First-principles data

ScPd14Zn (P4/mmm), Vac_Pd^× defect (site 5 of 5), 32-atom cell, from the pure elements by r²SCAN+SOC (remark: doubtful: it includes the strain energy of another functional's geometry) → formation energy E_f 1.32 eV
In3Al2NP4 (Cm), Fe_Al defect (next to 4 P), 1 in 6 by PBEsol (remark: doubtful: the moment doesn't fit the electron count, so bands are partly filled on this k-mesh) → total magnetization of the cell 4.559 Bohr magnetons, highest spin magnetic moment among all atomic sites 3.087 Bohr magnetons
A15 Nb3Au, Sb_Nb defect, 8.33% Sb by r2SCAN → unit-cell edge length a 5.241 Å, average bond length at the dopant site (14 nearest neighbors) 3.079 Å, volumetric strain based on volume per atom 1.450 %
CdAl4P4Se (R3m) by HSE06 → computed maximum gap around the Fermi energy 2.289 eV, computed E_gap (HOMO-LUMO) 2.289 eV
Ni2InSn (Pmm2), neutral Sn vacancy (site 2 of 3), 24-atom cell by PBEsol → density of states within about 0.4 eV of the Fermi energy 0.549 states/eV per atom
BiAsS3 (001) (Pnma), 19.5 Å film by PBEsol → computed energy gap 0.86 eV
Ru4Ni3, (100) film, about 8 Å thick ({221} on the underlying cubic axes), with Fe for the outermost Ru by HISS → net magnetization 1.48 μ_B/atom
Mg6AuZn (100) (I4/mmm), 11.4 Å film by mBEEF → WF 4.03 eV
Bi2Te3-type In2Te3 (R-3m), Mg_In defect, 1 in 14 by r²SCAN+D3(BJ) → density of states within about 0.4 eV of the Fermi energy 0.320 states/eV per atom
Bi2InS4I (010) (C2/m), 3.9 Å film by PBEsol → IP 6.30 eV
half-Heusler MgNiSb (F-43m) by r2SCAN → unit-cell edge length a 6.033 Å; vs measured: a = 6.048 Å (cubic fluorite-like)
CoPt2Si3 (P21/m) by HSE06 (remark: doubtful: it includes the strain energy of another functional's geometry) → E_form -0.56 eV per atom
Na2H4AlO4Cl (P4/nmm), neutral Na-on-Al antisite, 48-atom cell by MN15-L → total magnetization of the cell 2 Bohr magnetons, highest spin magnetic moment among all atomic sites 0.396 Bohr magnetons
Pb4SnSSe4 (100) (I4/m), 19.1 Å film by EV93 → computed smallest direct gap 1.120 eV
Mg5ZnO6 (R32), Cd_Zn defect, 1 in 4 by HSE06 (remark: doubtful: it includes the strain energy of another functional's geometry) → substitution energy 1.48 eV
Cu2HfS2Se (001) (C2/m), 13.3 Å film by r2SCAN → IP 4.60 eV
HfTi2Fe3Ir3Ga3 (Imm2) by LDA (remark: doubtful: it includes the strain energy of another functional's geometry) → E_form -0.69 eV per atom
CeRuSi3 (100) (I4mm), 6.2 Å film by HSE06 → computed energy gap 0.00 eV; vs measured: bulk CeRuSi3 (I4mm): band gap 0 eV (a metal, no gap)
Y2RuNi (Fm-3m), Vac_Ru^× defect, 32-atom cell, from the pure elements by BLYP (remark: doubtful: it includes the strain energy of another functional's geometry) → formation energy E_f 0.89 eV
ScAlN2 (11-20) (P3m1), 8.3 Å film by LDA → IP 4.76 eV
galena (PbS) (Fm-3m), Mo substituting for Pb, 1 in 16 by M08-HX (remark: doubtful: the moment doesn't fit the electron count, so bands are partly filled on this k-mesh) → computed maximum gap around the Fermi energy 1.821 eV, computed E_gap (HOMO-LUMO) 0.000 eV, total magnetization of the cell 3 Bohr magnetons, highest spin magnetic moment among all atomic sites 2.638 Bohr magnetons; vs measured: undoped PbS (Fm-3m): band gap 0.41 eV (bulk)
RhInBi (110) (F-43m), 16.0 Å film by HSE06 → density of states within about 0.2 eV of the Fermi energy 0.383 states/eV per atom
Sr8AuP5 (I-4), Vac_Sr^× defect (site 2 of 2), 28-atom cell, from the pure elements by PET-OMat-S+D3(BJ) (machine-learned potential) → formation energy E_f 3.42 eV
sulphotsumoite (Bi3Te2S), Ti_Bi defect (next to 3 Bi), 1 in 18 by r²SCAN+D3(BJ) → substitution energy 1.20 eV